Task: estimate the DFT (PBEsol) result for Pb4SSe2Te [P4mm].
Answer: calculated smallest direct gap 0.457 eV

Q: What does HSE12s+SOC give for LiSn2I5 [C2] (+1% uniaxial strain along [100])?
A: The calculated smallest direct gap is 1.746 eV.

In the lab, SiC (3C, F-43m) shows a smallest direct gap of 5.8 eV (X5v-X1c critical point transition, assigned with band calculation, reflectivity).
Task: estimate the evGW0@r2SCAN result for SiC [Imm2].
Answer: calculated smallest direct gap 2.618 eV

Q: What does GW (G0W0@LDA) give for Rb2AsF5 [I4mm]?
A: The calculated smallest direct gap is 8.263 eV.

Q: What does hybrid DFT (HSE06) give for ordered Hg0.75Zn0.25S0.75Te0.25 [Pm]?
A: The calculated smallest direct gap is 0.555 eV and the hole mass (harmonic mean over directions) is 0.177 m_e.

As measured, In2O3 (cubic, Ia-3) has a band gap of 2.8 eV.
Q: What does hybrid DFT (HSE06) give for corundum-type In2O3?
A: The calculated smallest direct gap is 2.740 eV.

Task: estimate the hybrid DFT (HSE06) result for ordered Sr0.5Ca0.5Br2 [Cmmm] (on the lattice of SrCaCl4).
Answer: calculated smallest direct gap 5.743 eV

Task: estimate the DFT (PBEsol) result for K2TeBr4I2 [I4/m] (on the lattice of Rb2TeBr4I2).
Answer: calculated smallest direct gap 2.152 eV

Q: What does DSH+SOC give for Cd4SSeTe2 [R3m] (-1% biaxial strain in the (0001) plane)?
A: The calculated smallest direct gap is 0.850 eV.

Task: estimate the hybrid DFT (HSE06) result for ordered Zn0.5Hg0.5Se0.5Te0.5 [P3m1] (+1.5% biaxial strain in the (001) plane).
Answer: calculated smallest direct gap 0.235 eV

Task: estimate the hybrid DFT (HSE06) result for cristobalite-type AlPO4 [I-4] (+1.5% uniaxial strain along [100]).
Answer: calculated smallest direct gap 7.456 eV, energy relative to the unstrained cell 0.336 meV/atom and uniaxial stress, positive in tension 0.867 GPa

As measured, AlN (F-43m) has a smallest direct gap of 5.93 eV (film, spectroscopic ellipsometry).
Task: estimate the PBEsol+D3(BJ) result for rock-salt AlN (+1% biaxial strain in the (001) plane, other dimensions held).
Answer: calculated smallest direct gap 5.473 eV